Calculated properties

With rev-vdW-DF2, we obtain for Cl substituting for S (site 3 of 3) in Ti2Pt2S3Se5 (Pm) (16.7% Cl) a DOS near E_F (about ±0.4 eV) of 0.391 states/eV per atom.
With DFT-PBEsol, we obtain for HfTiZr8In2 intermetallic (C2/m) a bulk elastic modulus of 103 GPa.
With HSE12s, we obtain for Ga7SeN8 (Cm) (two widely spaced dopants) (remark: doubtful: it includes the strain energy of another functional's geometry) a pair interaction energy E_int (negative values indicate attraction) of -1.085 eV.
Calculations on the Ge_Sb defect (5-fold site) in CuTi2Sb3 (copper titanium antimonide) (P-4m2) (1 in every 12 substituted) with r2SCAN+SOC (remark: doubtful: it includes the strain energy of another functional's geometry) yield a ΔE_sub of 0.55 eV.
With hybrid DFT (HSE06), we obtain for the (110) surface of K2MnHgCl6 (potassium manganese mercury chloride) (P-1) (7.2 Å thin film) (remark: not the ground state) a valence band maximum below the vacuum level of 7.42 eV.
With DFT-PBEsol, we obtain for a neutral Ti-on-Ge antisite in Ti6Ge2Si (P31m) (54-atom cell, from the pure elements) an energy of formation of 3.22 eV.
Calculations on the Na_Pt defect in 1T-PtSe2 (P-3m1) (1 in every 18 substituted) with DFT (LDA) yield a DOS near E_F (about ±0.4 eV) of 0.281 states/eV per atom.
Calculations on HfNbInC (hafnium niobium indium carbide) (P-3m1) with BEEF-vdW yield a DOS near E_F (about ±0.4 eV) of 0.351 states/eV per atom.
With hybrid DFT (HSE06), we obtain for Ir2Rh (P-3m1) (remark: doubtful: it includes the strain energy of another functional's geometry) a formation enthalpy of -0.01 eV atom⁻¹.
With TASK, we obtain for the As_Ga defect in chalcopyrite CuGaTe2 (1 in every 8 substituted) a computed largest eigenvalue gap in the neighborhood of the Fermi level of 0.903 eV and a computed energy separation between the highest filled and lowest empty states of 0.903 eV. In experiments on undoped CuGaTe2 (I-42d), the band gap is 1.2 eV.
With TM, we obtain for the Ge_As defect (next to 1 Cs, 3 K and 7 Rb) in CsRb3K2As2 (cesium rubidium potassium arsenide) (P3m1) (1 in every 8 substituted) (remark: doubtful: it includes the strain energy of another functional's geometry) a ΔE_sub of 2.02 eV.
Calculations on a neutral Ag-on-Ga antisite (site 1 of 2) in NaAgGa2S4 (I-4) (32-atom cell, from the pure elements) with PBEsol+D3 (remark: doubtful: it includes the strain energy of another functional's geometry) yield an energy of formation of 3.76 eV.
Calculations on the Hf2TlC MAX phase(10-10) surface (8.6 Å thin film) with hybrid DFT (HSE06) (remark: doubtful: it includes the strain energy of another functional's geometry) yield a surface formation energy of 2.41 J/m2.
With DFT (r2SCAN), we obtain for the (010) surface of CrCo5 intermetallic (Amm2) (7.4 Å thin film) (remark: doubtful) a DOS near E_F (about ±0.2 eV) of 0.873 states/eV per atom, a spin polarization near E_F of -53.49 % and a largest atomic spin magnetic moment of 3.138 μ_B.
Calculations on the (10-10) surface of La6IrCo intermetallic (R-3) (7.8 Å thin film) with HISS (remark: doubtful: it includes the strain energy of another functional's geometry) yield a surface formation energy of 0.58 J/m2.
With N12, we obtain for the (010) surface of CoPt5 (Cmmm) (17.4 Å film) (remark: doubtful: it includes the strain energy of another functional's geometry) a surface formation energy of 1.91 J/m2.
With PET-OMat-S (machine-learned potential), we obtain for Mg2Pd2Pt4B (magnesium palladium platinum boride) (I4/mmm) a V/N of 14.9 Å³/atom.
With hybrid DFT (HSE06), we obtain for the (110) surface of Y3PdZn2 (P4/mmm) (7.5 Å film) a computed electronic band gap of 0.00 eV.
With r2SCAN+rVV10, we obtain for the Vac_Co⁰ defect in HfCoAs (hafnium cobalt arsenide) (Pnma) (24 atoms per supercell) a DOS near E_F (about ±0.4 eV) of 0.448 states/eV per atom.
With DFT (r2SCAN), we obtain for the Al_Si defect (next to 3 Hf, 1 Si and 5 Ti) in Hf2Ti3Si4 (hafnium titanium silicide) (P21/c) (6.25% Al doping) a lattice parameter a of 6.788 Å, a unit-cell parameter b of 6.800 Å, a c-axis length of 6.611 Å, an average nearest-neighbor distance at the 9-coordinate dopant site of 2.680 Å and a relative change in mean atomic volume of 0.712 %.
Calculations on the (100) surface of NbRhPtCu intermetallic (I-4m2) (7.8 Å thin film) with hybrid DFT (HSE06) yield a computed electronic band gap of 0.00 eV.
Calculations on Bi substituting for Cd (site 2 of 3) in Cd5SSe4 (I-4m2) (1 in 15) with hybrid DFT (HSE06) yield a computed largest eigenvalue gap in the neighborhood of the Fermi level of 1.696 eV and a computed energy separation between the highest filled and lowest empty states of 0.000 eV.
Calculations on the Al2BP3(100) surface (Imm2) (5.4 Å thin film) with hybrid DFT (HSE06) yield an electron affinity of 5.02 eV.
Calculations on the Pt_Ni defect in MnNiN2 (manganese nickel nitride) (I-42d) (1 in every 8 substituted) with DFT (r2SCAN) yield a DOS near E_F (about ±0.4 eV) of 0.674 states/eV per atom.